First-principles data

rhombohedral Mg₂SSe in R-3m, (0001) plane strained biaxially by -1% | r²SCAN | cell parameter a: 3.730 Å | unit cell dimension c: 18.56 Å | theoretical density: 3.555 g/cc | average distance from each atom to its closest neighbor: 2.635 Å | d_min(S–first shell): 2.617 Å | first-shell S bond distance (max.): 2.617 Å
Hf2Ti2SSe7 in P3m1, -1% biaxial strain in the (0001) plane | r2SCAN+D3(BJ) | cell parameter a: 3.602 Å | unit cell dimension c: 24.41 Å | theoretical density: 6.280 g/cc | average distance from each atom to its closest neighbor: 2.580 Å | d_min(S–first shell): 2.522 Å | first-shell S bond distance (max.): 2.522 Å
monoclinic BaZrAsPO₈ in Cm | r²SCAN | cell parameter a: 8.581 Å | b lattice parameter: 5.464 Å | unit cell dimension c: 7.953 Å | theoretical density: 4.126 g/cc | average distance from each atom to its closest neighbor: 1.738 Å | β angle of the conventional unit cell: 93.35 degrees
orthorhombic Ca₂SnO₄ in Pbam | HSE | cell parameter a: 5.737 Å | b lattice parameter: 9.741 Å | unit cell dimension c: 3.260 Å | theoretical density: 4.792 g/cc | average distance from each atom to its closest neighbor: 2.149 Å | d_min(Ca–first shell): 2.351 Å; vs measured: a = 5.75, b = 9.699, c = 3.266 Å (orthorhombic Pb2PtO4-type, powder XRD, on the paper's own axes)
tetragonal In₄AsPSb₂ in I-4, -1% [001] uniaxial strain | r²SCAN | cell parameter a: 6.307 Å | unit cell dimension c: 12.38 Å | theoretical density: 5.452 g/cc | average distance from each atom to its closest neighbor: 2.649 Å | d_min(P–first shell): 2.580 Å | first-shell P bond distance (max.): 2.580 Å
In5Al2P4As3 in R3m, +2.4% biaxial strain in the (0001) plane | HSE | cell parameter a: 4.246 Å | unit cell dimension c: 70.34 Å | theoretical density: 4.431 g/cc | average distance from each atom to its closest neighbor: 2.524 Å | d_min(As–first shell): 2.450 Å | first-shell As bond distance (max.): 2.651 Å
Au4AgSn3 in Pmm2, -1% uniaxial strain along [001] | r²SCAN | cell parameter a: 4.345 Å | b lattice parameter: 5.669 Å | unit cell dimension c: 7.204 Å | theoretical density: 11.71 g/cc | average distance from each atom to its closest neighbor: 2.815 Å | d_min(Ag–first shell): 2.825 Å
tetragonal NbFeNiGa in I-4m2 | r²SCAN | cell parameter a: 4.211 Å | unit cell dimension c: 5.952 Å | theoretical density: 8.722 g/cc | average distance from each atom to its closest neighbor: 2.578 Å | mean separation ⟨d⟩ between gallium and its 8 closest neighbors: 2.578 Å
BeZn3S2Se2 in Cmm2, -0.5% biaxial strain in the (001) plane | r²SCAN | cell parameter a: 7.578 Å | b lattice parameter: 7.621 Å | unit cell dimension c: 5.427 Å | theoretical density: 4.527 g/cc | average distance from each atom to its closest neighbor: 2.250 Å | d_min(Be–first shell): 2.153 Å
monoclinic CoAsO₄ in C2/m | r2SCAN+D3(BJ) | cell parameter a: 10.21 Å | b lattice parameter: 2.824 Å | unit cell dimension c: 4.839 Å | theoretical density: 5.321 g/cc | average distance from each atom to its closest neighbor: 1.849 Å | mean separation ⟨d⟩ between arsenic and its 6 closest neighbors: 1.862 Å
Gd3ScO in Pm-3m, at 6 GPa | GGA-PBEsol (remark: not the ground state) | cell parameter a: 4.707 Å | theoretical density: 8.481 g/cc | average distance from each atom to its closest neighbor: 2.549 Å | d_min(O–first shell): 2.354 Å | first-shell O bond distance (max.): 2.354 Å | dilatation ΔV/V: -7.258 %
Bi2S2Te in C2/m, -0.75% uniaxial strain along [100] | r2SCAN+D3(BJ) | cell parameter a: 7.145 Å | b lattice parameter: 4.167 Å | unit cell dimension c: 9.936 Å | theoretical density: 7.042 g/cc | average distance from each atom to its closest neighbor: 2.837 Å | d_min(S–first shell): 2.740 Å